Simulation summary

According to HSE06, HgZn2Se3 in Cc has a theoretical least direct gap of 1.43 eV and a theoretical band gap with spin-orbit coupling of 1.30 eV.

According to HSEsol, CsCuHgSiS4 in I212121 has a theoretical least direct gap of 3.29 eV, a density of 4.03 g/cm³ and an energy above competing phases of 43 meV/atom.

At the HSE06 level, Be2Sn3Se3S3Cl4 in P2/m shows a theoretical least direct gap of 1.74 eV.

According to HSE06+D3, MgHgCdZnTe4 in I-4 has a theoretical least direct gap of 1.76 eV, a theoretical band gap with spin-orbit coupling of 1.47 eV, a density of 6.02 g/cm³ and an energy above competing phases of 24 meV/atom.

At the HSE06 level, SrCa3Se4 in R-3m shows a theoretical least direct gap of 3.75 eV and a theoretical band gap with spin-orbit coupling of 2.79 eV.

At the HSE06 level, sanbornite (BaSi2O5) shows a theoretical least direct gap of 6.75 eV, a density of 3.72 g/cm³ and an energy above competing phases of -3 meV/atom. When BaSi2O5 (Pnma) is measured, the density is 3.7 g/cm³ (sanbornite (β, orthorhombic)).

According to r²SCAN, TaMoS4 in Pmma has a theoretical least direct gap of 0.25 eV and a theoretical band gap with spin-orbit coupling of 0.12 eV.

According to HSE06, Ag2HgSiSeS3 in Cm has a theoretical least direct gap of 1.52 eV.

At the HSE06 level, MgHgSeS in R3m shows a theoretical least direct gap of 1.24 eV and a theoretical band gap with spin-orbit coupling of 1.12 eV.

At the HSE06 level, Ca4EuO(BO3)3 in Cm shows a theoretical least direct gap of 3.57 eV and a theoretical band gap with spin-orbit coupling of 3.47 eV.

At the r²SCANh level, CaBe2As2 in P-3m1 shows a theoretical least direct gap of 2.24 eV, a theoretical band gap with spin-orbit coupling of 1.30 eV, a density of 3.92 g/cm³ and an energy above competing phases of -106 meV/atom.

According to HSE06, AlN in F-43m has a theoretical least direct gap of 5.58 eV, a density of 3.27 g/cm³ and an energy above competing phases of 26 meV/atom. In the lab, AlN (F-43m) shows a smallest direct gap of 5.93 eV (film, spectroscopic ellipsometry). In the lab, AlN (wurtzite, P63mc) shows a density of 3.25 g/cm³ (300 K).